Q: What does SCAN give for CaZn2P2 (space group P-3m1)?
A: The atomic volume is 18.9 Å³ per atom.
In the lab, CaZn2P2 (P-3m1) shows a volume of 19.31 Å³/atom (diffraction).

Task: estimate the PBE result for a sheet of Ge2PtS3Se3 (on the lattice of Sn2PtS3Se3).
Answer: mean nearest-neighbour distance 2.497 angstrom, thickness between the outermost atoms 2.972 angstrom and average nearest-neighbor distance at the 6-coordinate Ge site 2.575 angstrom

Task: estimate the PBEsol result for orthorhombic ordered NiSi$_{0.5}$Ge$_{0.5}$ (space group No. 26).
Answer: density of states N(E) averaged over approximately E$_{F}$ ± 0.2 eV 0.307 states/eV per atom

Task: estimate the PBE result for hexagonal HfMn (space group No. 187) (remark: not the ground state).
Answer: density of states N(E) averaged over approximately E$_{F}$ ± 0.2 eV 0.962 states/eV per atom, mean magnitude of the group velocity on the Fermi surface 2.748 10⁵ m/s, spin polarisation near the Fermi level -12.35 %, Voigt–Reuss–Hill shear modulus 29.53 GPa, Young's modulus (Voigt–Reuss–Hill average) 80.22 GPa and C$_{11}$ 132.2 GPa

Q: What does PBE give for orthorhombic ordered In$_{0.4}$Ga$_{0.4}$Al$_{0.2}$Sb (space group No. 44) (+3% biaxial strain in the (001) plane, other dimensions held)?
A: The direction-averaged in-plane stress σ$_{ip}$ (positive for tension) is 2.464 GPa.

Task: estimate the PBE result for tetragonal SrCu$_{2}$O$_{2}$ (space group No. 141) (+2% biaxial strain in the (110) plane).
Answer: theoretical energy band gap 1.65 eV
Experiment gives unstrained SrCu2O2 (I41/amd) a band gap of 3.3 eV (298 K).

Task: estimate the LDA result for zinc-blende AlP (-1.5% uniaxial strain along [110]).
Answer: ΔE vs. the undeformed cell 1.885 meV atom⁻¹ and longitudinal stress in uniaxial tension (+) or compression (−) -2.025 GPa

Task: estimate the r2SCAN result for monoclinic ordered GeS$_{0.375}$Se$_{0.625}$ (space group No. 12) (at 1 GPa).
Answer: maximum first-shell Ge–neighbour separation r$_{max}$ 2.792 angstrom and volumetric change -1.546 %

Task: estimate the PBE result for cubic SrSn$_{3}$Te$_{4}$ (space group No. 221).
Answer: Voigt–Reuss–Hill shear modulus 22.44 GPa, Young's modulus (Voigt–Reuss–Hill average) 56.34 GPa, C$_{11}$ 101.1 GPa, C$_{12}$ 6.99 GPa and C$_{44}$ 12.98 GPa

Task: estimate the PBE+U result for rhombohedral FeCoC$_{2}$O$_{6}$ (space group No. 148) (-1.6% biaxial strain in the (0001) plane).
Answer: density of states N(E) averaged over approximately E$_{F}$ ± 0.2 eV 0.418 states/eV per atom, spin polarisation near the Fermi level -100 % and maximum atom-resolved spin moment 3.655 μ_B

Task: estimate the WC result for triclinic Hf$_{2}$ZrSi$_{3}$O$_{12}$ (space group No. 1) (remark: doubtful: it includes the strain energy of another functional's geometry).
Answer: ΔE$_{f}$ -3.05 eV per atom

Q: What does LDA give for rock-salt LiCl (space group No. 225) (-1% biaxial strain in the (001) plane)?
A: The theoretical energy band gap is 6.27 eV.
In experiments on unstrained LiCl (rock-salt, Fm-3m), the band gap is 9.5 eV (approximate).